First-principles data

When trigonal ordered Hf0.5Ti0.5SnO4 (No. 156) (under uniaxial strain of +1.5% in the [0001] direction) is calculated with PBEsol (remark: doubtful), the CBM effective mass is 5.62 m_0.
When ZrVSe4 (Pc) (-1.2% biaxial strain in the (001) plane) is calculated with LDA, the calculated bandgap is 0.00 eV.
We ran PBEsol on tetragonal ordered Zr0.5Hf0.5O2 (No. 123) and found that its unit cell dimension a is 3.574 Å, its c is 5.054 Å, its density is 8.585 g/cm³ and its mean NN distance is 2.186 Å.
We ran r²SCAN+rVV10 on monoclinic ordered Sn0.2Ge0.8Se0.2Te0.8 (No. 8) (under biaxial strain of -1% in the (100) plane) and found that its CBM effective mass is 0.20 m_0.
We ran SevenNet-0 (machine-learned potential) on Heusler YCu2In (No. 225) and found that its E_f is -0.33 eV atom⁻¹.
When monoclinic Ge1 Ni3 Pt3 Si5 (No. 6) is calculated with SevenNet-0 (machine-learned potential), the mean atomic volume is 14.0 Å³ per atom.
We ran MACE-MPA-0 (machine-learned potential) on Sr2ZrTiO6 (Fm-3m) (-1% uniaxial strain along [001]) and found that its E(ε) − E(0) is 1.137 meV per atom and its σ (uniaxial, tension positive) is -2.751 GPa.
When hexagonal C6 Mo1 Nb1 Ru4 (No. 187) is calculated with PET-OMat-S (machine-learned potential), the E_f is 0.32 eV atom⁻¹.
We ran PBEsol on Hf6AlSiC4 (P-6m2) and found that its density of electronic states g(E) within roughly 0.4 eV on either side of the Fermi level is 0.250 states/eV per atom.
We ran LDA on B2 nickel monoaluminide and found that its density of electronic states g(E) within roughly 0.2 eV on either side of the Fermi level is 0.394 states/eV per atom, its mean magnitude of the group velocity on the Fermi surface is 7.612 10⁵ m/s, its modulus of rigidity (Hill average) is 83.23 GPa, its VRH-averaged elastic modulus E is 216.4 GPa, its elastic stiffness c11 is 234.1 GPa and its elastic stiffness c12 is 153.2 GPa. Measurements on NiAl (Pm-3m) find a shear modulus of 70 GPa (single crystal, aggregate average of measured single-crystal constants), a Young's modulus of 188 GPa (B2, polycrystal, 298 K, stoichiometric), a C11 of 199 GPa and a C12 of 135.4 GPa (single crystal).
We ran PBEsol on a sheet of ordered GeS0.5Se0.5 and found that its unit cell dimension a is 3.846 Å, its lattice parameter b is 4.048 Å, its mean NN distance is 2.445 Å and its distance between the outermost atomic planes is 2.493 Å.
We ran PBEsol on Sn5Si3 (P3m1) and found that its mean atomic volume is 28.5 Å³ per atom.
When hexagonal B1 Hf1 Ru1 (No. 189) is calculated with optB88-vdW, the density of electronic states g(E) within roughly 0.2 eV on either side of the Fermi level is 0.262 states/eV per atom.
When SnSiO4 (P2) (+2.4% biaxial strain in the (010) plane, other dimensions held) is calculated with rigid-ion Morse (force field), the E(ε) − E(0) is 5.013 meV per atom and the average in-plane stress (tensile positive) is 1.948 GPa.
We ran r2SCAN on ZrTi3O8 (P-4m2) (-1.2% biaxial strain in the (110) plane) and found that its E(ε) − E(0) is 2.583 meV per atom and its average in-plane stress (tensile positive) is -2.643 GPa.
When SnSi5 (P3m1) is calculated with GW (G₀W₀@PBE), the calculated bandgap is 0.53 eV.
We ran PBEsol on trigonal ordered Sn1.5Ge0.5C (No. 156) (at a pressure of 12 GPa) and found that its density of electronic states g(E) within roughly 0.4 eV on either side of the Fermi level is 0.172 states/eV per atom.
We ran PBE+D3(BJ) on trigonal ordered WSe0.5Te1.5 (No. 164) (at a pressure of 1 GPa) and found that its unit cell dimension a is 3.420 Å, its c is 26.67 Å, its density is 10.20 g/cm³, its mean NN distance is 2.656 Å, its shortest Te–neighbor distance in the first coordination shell is 2.705 Å and its d_max from Te to its first coordination shell is 2.712 Å.
We ran PBE on monoclinic Al1 In1 O3 (No. 8) (remark: doubtful) and found that its directional harmonic mean hole mass ⟨1/m_h*⟩⁻¹ is 2.843 m_0.
We ran rev-vdW-DF2 on rhombohedral Au1 Ga1 O2 (No. 160) and found that its mean atomic volume is 13.6 Å³ per atom.
We ran LDA on cubic F6 In1 Sc1 Tl2 (No. 225) and found that its calculated lowest direct band-gap energy E_dir is 2.200 eV.
We ran SCAN on orthorhombic Au3 Pd3 Sn2 (No. 25) and found that its density of electronic states g(E) within roughly 0.2 eV on either side of the Fermi level is 0.372 states/eV per atom.
When W2MoReS8 (P-6m2) (+3% shear strain between [1-100] and [0001]) is calculated with r2SCAN, the total magnetic moment per atom is 0.07 μB/atom.
When tetragonal Hf1 O6 Sn1 Sr2 (No. 87) (under biaxial strain of -1% in the (001) plane) is calculated with PBEsol, the unit cell dimension a is 5.645 Å, the c is 8.283 Å, the density is 7.152 g/cm³, the mean NN distance is 2.154 Å, the shortest Sr–neighbor distance in the first coordination shell is 2.582 Å and the d_max from Sr to its first coordination shell is 2.822 Å.